DFT results

The V_{F}× defect in F2 H2 K1 Rb3 in I4/mmm, no. 139 (32-atom cell) was studied in revPBE+D3(BJ), where its total spin magnetic moment of the cell equals 1 μ_B and its maximum local spin moment equals 0.156 μ_B. A neutral Zr vacancy (site 1 of 2) in HfZr2TiO8 in Pm (24-atom cell, from the pure elements) was studied in r²SCAN (remark: doubtful: it includes the strain energy of another functional's geometry), where its E_form equals 15.09 eV. Within PBEsol, the iron nickel oxide Fe3NiO4 in Pmmm, no. 47 (under +1% of biaxial strain in the (001) plane ({110} on the underlying cubic axes)) is found to have a maximum local spin moment of 3.662 μ_B. The P_{S} defect (site 1 of 4) in tantalum molybdenum sulfide TaMo3S8 in Pmm2, no. 25 (1 in 16) was studied in PBE+D3(BJ), where its density of states within about 0.4 eV of the Fermi energy equals 0.297 states/eV per atom. the tin molybdenum oxide SnMoO5 in P21/m, no. 11 was studied in HSE06@PBE, where its calculated Eg equals 4.09 eV. Within PBEsol, the (0001) surface of CrSi2 in P6422 (10.6 Å film) (remark: doubtful) is found to have a calculated Eg of 0.00 eV. Measurements on bulk CrSi2 (P6222) find a band gap of 0.35 eV. Within PBE, a sheet of CeZrO2S2 in R3m (1 layer) (remark: doubtful) is found to have an EA of 6.93 eV. Within LDA, a two-dimensional (2D) nanosheet of S1 Se1 Sn1 Zn1 in R3m, no. 160 (3 layers) (remark: doubtful) is found to have an IP of 5.00 eV. The (10-10) surface of L11 PtCu in R-3m (5.5 Å film) was studied in PBE, where its density of states within about 0.2 eV of the Fermi energy equals 0.835 states/eV per atom. rutile molybdenum dioxide was studied in r²SCAN, where its E_form equals -2.08 eV atom⁻¹. Measurements on it find a formation enthalpy of -130 kcal/mol (tetragonal, TiO2 type, 298 K). scandium aluminate (ScAlO3) in C2/m, no. 12 was studied in PBE, where its atomic volume equals 11.5 Å³/atom. In the lab, ScAlO3 (Pnma) shows a volume of 9.30 Å³/atom (diffraction). A two-dimensional (2D) nanosheet of tungsten disulphide (WS2) in P63/mmc, no. 194 (2 layers) was studied in PBE+D3(BJ), where its IP equals 5.27 eV. In experiments on WS2 (R3m), the ionisation energy is 5.74 eV (film, 1 layer).